Simulation summary

Within PET-MAD-S 1.6 (machine-learned potential), Ca<sub>3</sub>PSb in Pmm2 ((010)-plane biaxial strain: -1.5%) (remark: without LO-TO splitting) is found to have a top optical phonon of 283 cm-1.

Mg<sub>3</sub>ZnN in Pm-3m was studied in GGA-PBE (remark: without LO-TO splitting), where its top optical phonon equals 484 cm-1.

NaZnP in P4/nmm (-3% [001] uniaxial strain) was studied in GGA-PBEsol (remark: without LO-TO splitting), where its top optical phonon equals 304 cm-1.

WMo<sub>3</sub>C<sub>4</sub> in Pmm2 was studied in SevenNet-0 (machine-learned potential) (remark: without LO-TO splitting), where its top optical phonon equals 652 cm-1.

Within PBE+D3(BJ), SbSeBr in Pnma (on the lattice of SbSBr) (remark: without LO-TO splitting) is found to have a top optical phonon of 216 cm-1.

Within GGA-PBEsol, a freestanding sheet of C (+1.6% equibiaxial in-plane strain) (remark: without LO-TO splitting) is found to have a top optical phonon of 1490 cm-1.

In<sub>2</sub>GaAlO<sub>6</sub> in P-6m2 was studied in GGA-PBE (remark: without LO-TO splitting), where its top optical phonon equals 694 cm-1.

Within PET-OMat-S (machine-learned potential), ZrTaNbVC<sub>4</sub> in R3m (remark: without LO-TO splitting) is found to have a top optical phonon of 661 cm-1.

B<sub>3</sub>Al<sub>3</sub>N<sub>5</sub>P in P3m1 was studied in PET-OMat-S (machine-learned potential) (remark: without LO-TO splitting), where its top optical phonon equals 1143 cm-1.

Si3C2Ge in I-4m2 was studied in PET-MAD-S 1.6 (machine-learned potential) (remark: without LO-TO splitting), where its top optical phonon equals 727 cm-1.

Within PET-OMat-S (machine-learned potential), TaW<sub>3</sub>Si<sub>8</sub> in Immm (remark: without LO-TO splitting) is found to have a top optical phonon of 411 cm-1.

TaGe<sub>2</sub> in I4/mmm (in the unit cell of MoGe<sub>2</sub>) was studied in PET-OMAD-S (machine-learned potential) (remark: without LO-TO splitting), where its top optical phonon equals 245 cm-1.

PtNiCu<sub>2</sub> in C2/m (under 4.5 GPa pressure) was studied in EAM (force field) (remark: without LO-TO splitting), where its top optical phonon equals 299 cm-1.

AlBNAs in R3m ((0001)-plane biaxial strain: -1.5%) was studied in CHGNet 0.3.0 (machine-learned potential) (remark: without LO-TO splitting), where its top optical phonon equals 602 cm-1.

YScAlN<sub>3</sub> in P3m1 was studied in PET-OMat-S (machine-learned potential) (remark: without LO-TO splitting), where its top optical phonon equals 649 cm-1.

InGaS<sub>2</sub> in R3m was studied in vdW-DF-cx (remark: without LO-TO splitting), where its top optical phonon equals 327 cm-1.

fluorite-type PtAl2 in Fm-3m (-2% biaxial strain in the (001) plane) was studied in MEAM (force field) (remark: without LO-TO splitting), where its top optical phonon equals 363 cm-1.

Within MACE-MPA-0 (machine-learned potential), BiSmCuO4 in I4mm (remark: without LO-TO splitting) is found to have a top optical phonon of 460 cm-1.

Al<sub>3</sub>Ta<sub>3</sub>N<sub>8</sub> in R-3m was studied in PET-OMAD-S (machine-learned potential) (remark: without LO-TO splitting), where its top optical phonon equals 938 cm-1.

Experimentally, PbF2 (Fm-3m) has a highest zone-centre phonon of 257 cm⁻¹ (300 K, Raman scattering). PbF<sub>2</sub> in Fm-3m was studied in RPBE (remark: without LO-TO splitting), where its top optical phonon equals 228 cm-1.

HfWAlC in P-6m2 was studied in PET-OMat-S (machine-learned potential) (remark: without LO-TO splitting), where its top optical phonon equals 644 cm-1.

RbBr<sub>2</sub>I in P4/mmm was studied in PET-MAD-S 1.6 (machine-learned potential) (remark: without LO-TO splitting), where its top optical phonon equals 235 cm-1.

HfTaWN3 in Imm2 was studied in SevenNet-0 (machine-learned potential) (remark: doubtful: it relaxed to a cell whose proportions differ from the given one's by over 8%; without LO-TO splitting), where its top optical phonon equals 560 cm-1.

HfRh<sub>3</sub> in Pm-3m ((001) in-plane biaxial strain of -3.6%, no out-of-plane cell relaxation) was studied in GGA-PBEsol (remark: without LO-TO splitting), where its top optical phonon equals 253 cm-1.

Within GGA-PBEsol, GeSiN<sub>2</sub>O in Cc (-1% [010] uniaxial strain) (remark: without LO-TO splitting) is found to have a top optical phonon of 981 cm-1.

Experimentally, Si0.5Ge0.5 (diamond-type random alloy, Fd-3m) has a highest zone-centre phonon of 490 cm⁻¹ (film, 300 K, Raman scattering). zinc-blende SiGe (under 4 GPa pressure) was studied in DFT-LDA (remark: without LO-TO splitting), where its top optical phonon equals 430 cm-1.

Tl<sub>2</sub>CdGeTe<sub>4</sub> in I-42m (+1% [001] uniaxial strain) was studied in GGA-PBEsol (remark: without LO-TO splitting), where its top optical phonon equals 213 cm-1.

Within MACE-MPA-0 (machine-learned potential), ZrTiN<sub>2</sub> in P4/mmm (remark: without LO-TO splitting) is found to have a top optical phonon of 510 cm-1.

TaNbN2 in Pmma was studied in SevenNet-l3i5 (machine-learned potential) (remark: without LO-TO splitting), where its top optical phonon equals 693 cm-1.

Al6P2AsSb3 in Pmm2 was studied in PET-OMAD-S (machine-learned potential) (remark: without LO-TO splitting), where its top optical phonon equals 403 cm-1.

B2 LaZn was studied in CHGNet 0.3.0 (machine-learned potential) (remark: without LO-TO splitting), where its top optical phonon equals 100 cm-1.

A freestanding sheet of VS<sub>2</sub> (+3% in-plane uniaxial strain perpendicular to the shortest lattice vector, other dimensions fixed) was studied in r²SCAN (remark: without LO-TO splitting), where its top optical phonon equals 429 cm-1.